First-principles data

When TmPt3 (Pm-3m) is measured, the volume is 16.48 Å³/atom (diffraction). At the SCAN level, AuCu3-type TmPt3 shows a volume of 16.2 Å³ per atom.
At the HSEsol level, calcite-type VBO3 (R-3c, #167) shows a theoretical band gap of 2.58 eV.
When RbPb2Br5 (I4/mcm) is measured, the optical gap is 3.42 eV (polarized optical absorption edge). At the B3LYP level, RbPb2Br5 (I4/mcm, #140) shows a theoretical least direct gap of 4.42 eV.
Experimentally, CaF2 (Fm-3m) has a refractive index of 1.434 (average index). Experimentally, CaF2 (Fm-3m) has a size of the birefringence of 0.0025 (evaporated film, from columnar microstructure, optic axis normal to film). At the HSE06 hybrid DFT level, CaF2 (Fm-3m) (remark: of the electrons alone, at long wavelengths) shows a refractive index of 1.45 and a birefringence of 0.000.
In experiments on GdAs (Fm-3m), the formation enthalpy is -74.4 kcal/mol (NaCl structure). According to BEEF-vdW, rock-salt GdAs has an energy of formation of -1.51 eV per atom.
As measured, Y3Ga5O12 (Ia-3d) has a band gap of 6.6 eV (garnet, 298 K). According to optB86b-vdW, Y3Ga5O12 garnet has a theoretical band gap of 3.49 eV.
Experiment gives NaCl (Fm-3m) a zone-centre TO phonon of 164 cm⁻¹ (cubic). According to DFT (PBE), NaCl has a TO phonon at Γ of 151 cm⁻¹.
Experimentally, Ge3N4 (P63/m) has a = 8.032, c = 3.078 Å (β). At the revTPSS level, phenacite-type Ge3N4 shows a lattice constant a of 8.114 Å and a lattice constant c of 3.105 Å.
In the lab, CsAu (Pm-3m) shows a = 4.262 Å (CsCl type). At the AM05 level, B2 CsAu shows a lattice constant a of 4.272 Å.
At the B3LYP level, TmIn3 (Pm-3m, #221) shows an energy of formation of -0.36 eV per atom.
At the PET-MAD (a learned potential that was trained on r²SCAN), at its own relaxed structure and not DFT's level, Sc5Sn3 (P63/mcm) shows an energy of formation of -0.78 eV per atom.
According to r²SCAN+rVV10, Fe2MnSi (Fm-3m, #225) has an energy of formation of -0.21 eV per atom.
In experiments on Ba2NiWO6 (Fm-3m), the band gap is 3.2 eV (powder, UV-visible diffuse reflectance). According to revPBE, double perovskite Ba2NiWO6 has a theoretical least direct gap of 1.61 eV.
As measured, CsVO3 (Pbcm) has a volume of 19.11 Å³/atom (diffraction). At the DFT (PBE) level, CsVO3 (Pbcm) (remark: it relaxed far from the starting structure) shows a volume of 22.9 Å³ per atom.
Experiment gives VMoO5 (P4/n) an optical gap of 0.9 eV (direct allowed extrapolation, lower of two edges, photoacoustic spectroscopy). According to PBE+U, VMoO5 (P4/n) has a theoretical least direct gap of 2.03 eV.
Experiment gives Na2S (Fm-3m) a C11 of 81.4 GPa (antifluorite) and a C12 of 33.4 GPa (antifluorite). According to r²SCAN+rVV10, antifluorite Na2S has an isotropic shear modulus of 20.0 GPa, an isotropic Young's modulus of 49.5 GPa, an isotropic Poisson's ratio of 0.240, an elastic constant C11 of 58.9 GPa, an elastic constant C12 of 18.3 GPa and an elastic constant C13 of 18.3 GPa.
At the optB88-vdW level, spinel MnV2O4 shows a bulk modulus of 176 GPa.
At the revPBE+D3 level, BiMn2O5 (Pbam, #55) (remark: D3 may have made this false) shows an electronic permittivity of 9.76.
At the revTPSS level, delafossite CoPdO2 (R-3m) shows an energy of formation of -0.85 eV per atom.
When Ba4Cu3Ge20 (Pm-3n) is measured, the volume is 22.53 Å³/atom (diffraction). According to AM05, clathrate-I Ba4Cu3Ge20 has a volume of 22.1 Å³ per atom.
At the MS2 level, Cs2ZnGe3Te8 (P2_12_12_1, #19) shows an energy of formation of -0.43 eV per atom.
Measurements on LiGaTe2 (I-42d) find a = 6.338, c = 11.701 Å (chalcopyrite, 300 K, powder XRD). At the LAK level, chalcopyrite LiGaTe2 shows a lattice constant a of 6.477 Å and a lattice constant c of 12.118 Å.
When CuAl2O4 (Fd-3m) is measured, a = 8.077 Å (300 K, joint neutron and X-ray powder diffraction refinement). According to HSEsol, CuAl2O4 (Fd-3m, #227) has a lattice constant a of 8.025 Å.
When TeO2 (P41212) is measured, the refractive index is 2.26 (at 633 nm) and the size of the birefringence is 0.16 (paratellurite, single crystal, at 589 nm). According to r²SCAN with independent particles and HSE06's gap, at long wavelengths, alpha-TeO2 (at the r²SCAN equilibrium geometry) has a refractive index of 2.21 and a birefringence of 0.115.